compound	space group	system	theory	remark	result	observed
Li2AuSn	F-43m	at 8 GPa	WC	-	density of states within about 0.2 eV of the Fermi level 0.229 states/eV per atom; mean Fermi velocity 11.19 10⁵ m/s	-
full-Heusler TiNi2Sn	-	at the lattice parameters of ScNi2Sn	DFT (PBEsol)	-	density of states within about 0.2 eV of the Fermi level 0.703 states/eV per atom; mean Fermi velocity 3.010 10⁵ m/s; largest spin moment on one atom 0.000 μB	-
rocksalt ScAs	-	+2.4% (001) biaxial strain, out-of-plane dimension fixed	DFT (PBE)	-	density of states within about 0.2 eV of the Fermi level 0.136 states/eV per atom; Drude plasma energy (mean over directions) 2.871 eV; Drude plasma energy (in the basal plane) 2.824 eV; Drude plasma energy (along c) 2.963 eV; resistivity times mean free path, ρλ (mean over directions) 42.29 10⁻¹⁶ Ω m²; resistivity times mean free path, ρλ (in the basal plane) 43.50 10⁻¹⁶ Ω m²	-
V	Im-3m	-	LAK	-	density of states within about 0.2 eV of the Fermi level 1.707 states/eV per atom; mean Fermi velocity 3.929 10⁵ m/s	-
Ta3VC4	Cmmm	at the lattice parameters of Ta3NbC4	DFT (PBE)	-	density of states within about 0.2 eV of the Fermi level 0.405 states/eV per atom	-
TaHfC2	P-3m1	at the lattice parameters of TaNbC2	DFT (PBEsol)	-	density of states within about 0.2 eV of the Fermi level 0.287 states/eV per atom; mean Fermi velocity 5.929 10⁵ m/s; Drude plasma energy (mean over directions) 5.113 eV; Drude plasma energy (in the basal plane) 5.152 eV; Drude plasma energy (along c) 5.035 eV; resistivity times mean free path, ρλ (mean over directions) 12.25 10⁻¹⁶ Ω m²	-
hexagonal TaB2	-	-	PBE+rVV10L	-	density of states within about 0.2 eV of the Fermi level 0.336 states/eV per atom; mean Fermi velocity 8.643 10⁵ m/s; Drude plasma energy (mean over directions) 9.055 eV; Drude plasma energy (in the basal plane) 8.940 eV; Drude plasma energy (along c) 9.280 eV; resistivity times mean free path, ρλ (mean over directions) 5.807 10⁻¹⁶ Ω m²	-
Rb	I4/mmm	-	r2SCAN meta-GGA	-	density of states within about 0.2 eV of the Fermi level 0.824 states/eV per atom; mean Fermi velocity 8.181 10⁵ m/s; Drude plasma energy (mean over directions) 3.826 eV; Drude plasma energy (in the basal plane) 3.823 eV; Drude plasma energy (along c) 3.832 eV; resistivity times mean free path, ρλ (mean over directions) 26.39 10⁻¹⁶ Ω m²	Rb (Im-3m): plasma energy = 3.65 eV (from optical plasma edge, core polarisation neglected)
HfWNbC3	P3m1	-	r2SCAN meta-GGA	-	density of states within about 0.2 eV of the Fermi level 0.338 states/eV per atom	-
NbCo2Al	P4/mmm	at the lattice parameters of NbRu2Al	DFT-LDA	-	density of states within about 0.2 eV of the Fermi level 1.060 states/eV per atom; mean Fermi velocity 2.108 10⁵ m/s; spin polarisation near the Fermi level 13.46 %; largest spin moment on one atom 0.754 μB	unstrained NbCo2Al (Fm-3m): ordered moment = 0.67 μB (for Co)
ZrHg3	Pm-3m	-	optB88-vdW	-	density of states within about 0.2 eV of the Fermi level 0.839 states/eV per atom; mean Fermi velocity 3.940 10⁵ m/s	-
L12 ScAl3	Pm-3m	at 15 GPa	DFT (PBEsol)	-	density of states within about 0.2 eV of the Fermi level 0.268 states/eV per atom; mean Fermi velocity 8.467 10⁵ m/s; shear modulus (Hill average) 107.0 GPa; Young's modulus (Hill average) 258.7 GPa; elastic constant C11 273.2 GPa; elastic constant C12 85.88 GPa	ScAl3 (L1_2, Pm-3m) at ambient pressure: shear modulus = 68 GPa (298 K); ScAl3 (Pm-3m) at ambient pressure: Young's modulus = 164.2 GPa (polycrystal, ultrasonic pulse echo)
CsCl-type RuSi	-	+1.5% strain applied along the [110] axis	DFT (PBE)	doubtful	density of states within about 0.2 eV of the Fermi level 0.134 states/eV per atom	-
Ni3SnIn2	P-6m2	-	DFT (PBE)	-	density of states within about 0.2 eV of the Fermi level 0.511 states/eV per atom	-
Hf2Ge	I4/mcm	-	PBE+SOC	-	density of states within about 0.2 eV of the Fermi level 0.400 states/eV per atom	-
CaP6	Pm-3m	-	r2SCAN meta-GGA	-	density of states within about 0.2 eV of the Fermi level 0.418 states/eV per atom	-